formula & space group & case & functional & remark & result & experimental value \\
\hline
LaAlSeS & Pm, No. 6 & biaxially strained by -1.6% in the (001) plane & PET-OMAD-S (machine-learned potential) & without LO-TO splitting & top optical phonon 306 cm-1 & - \\
MnScAlS$_2$Se$_2$ & P1, No. 1 & - & HSE06 & - & calculated band gap 3.1 eV & - \\
CaZr$_2$TeO$_8$ & Cmmm, No. 65 & - & r²SCAN & - & calculated band gap 2.8 eV & - \\
Sc-Pt-Co compound ScPtCo$_2$ & P4/mmm, No. 123 & at 10 gigapascals & r²SCAN & - & density of states within about 0.2 eV of the Fermi level 0.481 states/eV per atom; mean Fermi velocity 3.589 10⁵ m/s; spin polarisation near the Fermi level -79.85 %; largest spin moment on one atom 1.621 μB & - \\
calcium scandium oxide & Fd-3m, No. 227 & - & SevenNet-l3i5+D3(BJ) (machine-learned potential) & - & lowest optical phonon at the zone centre (negative if imaginary) 144.0 cm⁻¹ & - \\
SnPbHf$_2$O$_6$ (tin lead hafnium oxide) & R3m, No. 160 & - & SevenNet-0 (machine-learned potential) & - & shear modulus (Hill average) 50.20 GPa; Young's modulus (Hill average) 131.8 GPa; highest zone-centre vibration of the computed cell 769.2 cm⁻¹; energy of mixing from PbHfO3 and SnHfO3 in the R3c structure -1.252 meV/atom; Poisson's ratio (Hill average) 0.313; longitudinal speed of sound in a polycrystal 4.572 km/s & - \\
Li-Zr-Pd-Ga compound LiZrPdGa & F-43m, No. 216 & - & SOGGA & - & lowest optical phonon at the zone centre (negative if imaginary) 170.9 cm⁻¹; birefringence (extraordinary less ordinary index) 0.000 & - \\
KHSe & R3m, No. 160 & - & r²SCAN & without LO-TO splitting & top optical phonon 2371 cm-1 & - \\
La$_2$TiTe (lanthanum titanium telluride) & R-3m, No. 166 & - & v2-sregTM & not the ground state & density of states within about 0.2 eV of the Fermi level 1.139 states/eV per atom; mean Fermi velocity 1.817 10⁵ m/s; spin polarisation near the Fermi level 32.98 %; largest spin moment on one atom 1.339 μB & - \\
RuGe2 & Pnnm & - & HSE06 & - & calculated band gap 0.0 eV & - \\
PtCaH2 & R-3m, No. 166 & - & HSE06 & doubtful: two programs disagree under PBEsol & density 6.761 g/cm³ & - \\
W2B & I4/mcm & +0.75% biaxial strain in the (110) plane & r²SCAN & - & volume 12 Å³/atom & unstrained W2B (I4/mcm): volume 12.26 Å³/atom (diffraction) \\
TiSiC$_2$ & P-4m2, No. 115 & - & LDA & - & hole mass (harmonic mean over directions) 1.151 m_e; shear modulus (Hill average) 58.45 GPa; Young's modulus (Hill average) 159.7 GPa; elastic constant C11 373.6 GPa; elastic constant C12 72.96 GPa & - \\
tetragonal SrZrO3 & I4/mcm & - & r²SCAN & - & volume 14 Å³/atom & SrZrO3 (Pnma): volume 13.79 Å³/atom (diffraction) \\
Sc4SeS3Cl4 & Fmm2 & - & r2SCAN+rVV10 & doubtful & hole mass (harmonic mean over directions) 0.632 m_e & - \\
LaIn2BiTe3S & Pm & - & PET-OMat-S (machine-learned potential) & - & energy of formation -0.7 eV/atom & - \\
Mg$_2$CdZn$_3$Te$_6$ (magnesium cadmium zinc telluride) & P3m1, No. 156 & - & r²SCAN & - & calculated band gap 0.0 eV & - \\
Ag-Zn compound Ag$_6$Zn & C2/m, No. 12 & - & MACE-MPA-0 (machine-learned potential) & - & lowest optical phonon at the zone centre (negative if imaginary) 59.12 cm⁻¹ & - \\
ZnCd$_5$S$_4$Se$_2$ & Cm, No. 8 & - & PBEsol & - & volume 25 Å³/atom & - \\
Sc2InAlN4 & P2/m & - & PBEsol on HSE06 bands + spin-orbit coupling & - & electron mobility at 300 K (mean over directions) 166.1 cm²/(V s); hole mobility at 300 K (mean over directions) 70.17 cm²/(V s) & - \\
VNi3Se4 & P-43m & - & HSE06 & - & energy of formation -0.5 eV/atom & - \\
ω-titanium & - & +1.5% uniaxial deformation along [0001], cell otherwise fixed & HSE06 & - & calculated band gap 0.0 eV & unstrained Ti (P63/mmc): band gap 0 eV (a metal, no gap) \\
Mg$_7$S$_2$Se$_3$Te$_2$ & R3m, No. 160 & - & r²SCAN & - & volume 27 Å³/atom & - \\
Mg-Y-Cu-Ni compound Mg$_3$Y$_6$CuNi$_2$ & Cmmm, No. 65 & - & HSE06 & - & calculated band gap 0.0 eV & - \\
sodium hexafluorohafnate(IV) & P-62m, No. 189 & - & PET-MAD-S 1.6 (machine-learned potential) & - & lowest optical phonon at the zone centre (negative if imaginary) 55.53 cm⁻¹ & - \\
Zr-Au-Al compound ZrAuAl & Cmcm, No. 63 & - & PBEsol & - & volume 18 Å³/atom & - \\
VNi$_2$Si$_2$ (vanadium nickel silicide) & I4/mmm, No. 139 & fixed TaNi$_2$Si$_2$ cell & HSE12s & - & calculated band gap 0.0 eV & - \\
Cd$_3$PbS$_3$Te & P3m1, No. 156 & - & SCAN+rVV10 & - & calculated band gap 0.7 eV & - \\
WCo2Ga & P4/mmm & - & AM05 & - & volume 12 Å³/atom & - \\
Cs$_2$GaCl$_5$ (cesium gallium chloride) & I4mm, No. 107 & fixed Cs$_2$InCl$_5$ cell & r²SCAN & - & static permittivity 6 & - \\
platinum monosilicide & P4/nmm, No. 129 & - & HSEsol+SOC & - & density of states within about 0.2 eV of the Fermi level 0.092 states/eV per atom & - \\
Cu$_2$HgSiS$_4$ & Pc, No. 7 & under +1.5% shear between [001] and [010] & CHGNet 0.3.0 (machine-learned potential) & - & energy relative to the unstrained cell 0.129 meV/atom; shear stress 0.120 GPa & - \\